We ran AM05 on Cu2TiMg (P4/mmm) and found that its calculated bandgap is 0.00 eV.
When AlGa4N5 (I-4) is calculated with PET-MAD-S 1.6 (machine-learned potential), the G_Hill is 115.3 GPa, the VRH Young's modulus is 288.6 GPa, the C11 is 317.9 GPa, the C12 is 112.4 GPa, the C13 is 148.8 GPa and the C33 is 282.8 GPa.
When a (11-20)-oriented surface of HfOTe (P3m1) (film thickness 7.1 Å) is calculated with optB88-vdW (remark: doubtful: it includes the strain energy of another functional's geometry), the surface energy σ is 0.38 J/m2.
We ran LDA on a two-dimensional (2D) nanosheet of BiSbSe2Te (R3m) (thickness of 3 layers) and found that its ionisation energy is 5.34 eV.
We ran r²SCAN on a substitutional tin impurity at the phosphorus site in beta-Li3PO4 (1 of 4 replaced) and found that its total magnetization of the cell is 1 μ_B and its largest local spin magnetic moment μ_spin is 0.151 μ_B.
When the (010) surface of Pb4SnSe5 (R-3m) (4.3 Å film) is calculated with HSE, the calculated bandgap is 1.91 eV.
When a substitutional palladium impurity at the manganese site (8-fold site) in Mn2CoFe2 (I4mm) (1 of 10 replaced) is calculated with MACE-MPA-0 (machine-learned potential), the substitution energy E_sub is 0.46 eV.
When a substitutional zirconium impurity at the titanium site in NbTiH4 (R-3m) (1 of 4 replaced) is calculated with GGA-PBEsol, the a-axis length is 3.182 Å, the unit cell dimension c is 15.57 Å, the average of the 8 shortest interatomic distances from the doping site is 2.026 Å and the volume change per atom is 3.281 %.
We ran MEAM (force field) on a (111)-oriented surface of fcc Pd (film thickness 6.7 Å) and found that its surface energy σ is 1.43 J/m2. Experimentally, Pd (fcc, Fm-3m) has a mean surface energy of 2.1 J/m².
We ran MACE-MPA-0 (machine-learned potential) on GaAlO3 (R32) and found that its E_form is -2.57 eV per atom.
When Al4TaTi (Amm2) is calculated with SevenNet-l3i5 (machine-learned potential), the G_Hill is 40.21 GPa and the VRH Young's modulus is 109.0 GPa.
When a (0001)-oriented surface of 4H-Ge (P63/mmc) (6.6 Å slab, dangling bonds saturated with H) is calculated with GGA-PBEsol, the electron affinity χ is 3.89 eV.
We ran WC on a neutral P vacancy in B6P (R-3m) (28-atom cell) and found that its total magnetization of the cell is 0.991 μ_B and its largest local spin magnetic moment μ_spin is 0.507 μ_B.
When Na3K (Fm-3m) is calculated with GGA-PBE, the density of states within about 0.4 eV of the Fermi energy is 0.488 states/eV per atom, the G_Hill is 2.52 GPa, the VRH Young's modulus is 6.75 GPa and the ν (Hill average) is 0.339.
We ran GGA-PBE on HgRbF3 (Pm-3m) and found that its a-axis length is 4.626 Å, its D_calc is 5.755 g/cm^3, its average nearest-neighbor distance is 2.505 Å and its average distance between Hg and its 6 nearest neighbours is 2.313 Å. Experimentally, it has a = 4.47 Å.
We ran r²SCAN on a (11-20)-oriented surface of α-GeTe (R3m) (film thickness 10.6 Å) (remark: doubtful: it includes the strain energy of another functional's geometry) and found that its surface energy σ is 0.34 J/m2.
We ran r2SCAN+D3(BJ)-ATM on a two-dimensional (2D) nanosheet of 3R-MoS2 (R3m) (layer number N = 1) and found that its E_form is -1.01 eV per atom.
We ran GGA-PBEsol on cubic Laves phase Pd2Sr (Fd-3m) and found that its density of states within about 0.4 eV of the Fermi energy is 0.458 states/eV per atom.
We ran SevenNet-0 (machine-learned potential) on the (100) surface of HfTiO4 (Pmn21) (3.9 Å film) and found that its surface energy σ is 0.47 J/m2.
When Ni3Cu3Sn2 (P-6m2) is calculated with PET-OMat-S (machine-learned potential), the C44 is 46.32 GPa.
When a substitutional silicon impurity at the nitrogen site in Al3NP2 (C222) (1 of 4 replaced) is calculated with GGA-PBEsol, the a-axis length is 5.184 Å, the cell length b is 15.71 Å, the unit cell dimension c is 5.152 Å, the average of the 4 shortest interatomic distances from the doping site is 2.430 Å and the volume change per atom is 6.327 %.
We ran HSEsol on SnMgSSe (R3m) and found that its calculated bandgap is 0.69 eV.
When a (001)-oriented surface of orthorhombic MnP (film thickness 8.8 Å) is calculated with LDA, the density of states within about 0.2 eV of the Fermi energy is 0.667 states/eV per atom, the spin polarisation of the electronic states near the Fermi level is -39.64 % and the largest local spin magnetic moment μ_spin is 2.671 μ_B.
When AuGa2 (Fm-3m) is calculated with GGA-PBE, the a-axis length is 6.209 Å, the D_calc is 9.334 g/cm^3, the average nearest-neighbor distance is 2.689 Å and the closest atom–atom distance is 2.689 Å. Experimentally, it has a = 6.07 Å (fluorite type (C1)).